Calculated properties

| crystal | symmetry | system | method | volume [A^3/atom] | measured |
|---|---|---|---|---|---|
| AgGaO2 | I-42d | - | PET-OMat-S (machine-learned potential) | 14.1 | AgGaO2 (Pna21): volume 13.59 Å³/atom (293 K, diffraction) |
| Cs$_3$O$_8$Ta | I$\bar{4}$2m | (110)-plane biaxial strain: +3% | DFT-LDA | 17.8 | - |